Calculated properties

formula & symmetry & functional & computed electronic band gap [eV] & measured \\
\hline
rhombohedral LiVO$_3$ & R3c & HSEsol & 3.90 & LiVO3 (C2/c): band gap = 3.1 eV (powder, 295 K, diffuse reflectance) \\